{"formula": "SnSi3Ge4", "sg": "P-4m2", "case": "+0.8% uniaxial strain along [001]", "xc": "GFN1-xTB (tight binding)", "remark": "without LO-TO splitting", "highest Γ-point phonon frequency [cm-1]": 341}
{"formula": "rock-salt BaTe", "sg": "Fm-3m, No. 225", "xc": "GW (G0W0@PBE)", "theoretical VBM–CBM gap [eV]": 2.71}
{"formula": "InAuB2C2", "sg": "P-3m1", "case": "on the lattice of InHgB2C2", "xc": "rVV10", "average DOS within approximately ±0.2 eV of the Fermi level [states/eV per atom]": 0.375}
{"formula": "cubic perovskite BaTiO3", "xc": "HSE06", "theoretical VBM–CBM gap [eV]": 3.12, "measured": "band gap = 3.41 eV (thermal gap from high-temperature equilibrium conductivity (above 600 C), conductivity minimum vs PO2)"}
{"formula": "WNb6", "sg": "Fmmm", "xc": "PET-OMat-S (machine-learned potential)", "ΔEf [eV/atom]": 0.00}
{"formula": "triclinic SrCo2Sn2O8", "sg": "P1, No. 1", "xc": "r²SCAN", "maximum site-projected spin moment [μB]": 2.980}
{"formula": "TaNbSb2", "sg": "Imm2", "xc": "LDA", "ΔEf [eV/atom]": -0.12}
{"formula": "Nd2FeAs2", "sg": "Ibam", "xc": "PBE", "atomic volume [A^3/atom]": 23.5}
{"formula": "cubic Ba2AgSb", "sg": "Fm-3m, No. 225", "case": "+3.38% [110]/[001] shear strain", "xc": "revPBE+D3(BJ)", "strain energy per atom [meV atom⁻¹]": 2.828, "shearing stress [GPa]": 0.804}
{"formula": "WTiO4", "sg": "Pmn21", "case": "-2% biaxial strain in the (001) plane", "xc": "r²SCAN", "atomic volume [A^3/atom]": 10.7}
{"formula": "Co4HfZrSi4", "sg": "Cmmm", "case": "+1.5% biaxial strain in the (001) plane", "xc": "PET-OMat-S (machine-learned potential)", "strain energy per atom [meV atom⁻¹]": 6.669, "mean in-plane stress (negative in compression) [GPa]": 5.170}
{"formula": "full-Heusler LiIrGa2", "xc": "PBEsol", "a-axis length [Å]": 6.033, "ρ [g/cm3]": 10.24, "mean nearest-neighbour (NN) spacing [Å]": 2.612, "measured": "a = 6.032 Å (295 K, powder X-ray diffraction)"}
{"formula": "Co3Pd5Ni2", "sg": "P3m1", "case": "at 7.5 GPa", "xc": "PBE", "a-axis length [Å]": 2.653, "lattice parameter c [Å]": 21.09, "ρ [g/cm3]": 10.67, "mean nearest-neighbour (NN) spacing [Å]": 2.527, "minimum first-shell coordination distance d_min of Pd [Å]": 2.575, "longest Pd–neighbour distance in the first coordination sphere [Å]": 2.813}
{"formula": "tetragonal WO3", "sg": "P4/nmm, No. 129", "case": "+3% strain applied along the [110] axis", "xc": "PBE", "strain energy per atom [meV atom⁻¹]": 18.37, "σ (uniaxial, tension positive) [GPa]": 13.68}
{"formula": "Pt2GeSi", "sg": "Pmn21", "xc": "PBEsol", "ΔEf [eV/atom]": -0.62}
{"formula": "Mo2TiNbN4", "sg": "Pmmm", "xc": "PBEsol", "average DOS within approximately ±0.2 eV of the Fermi level [states/eV per atom]": 0.586}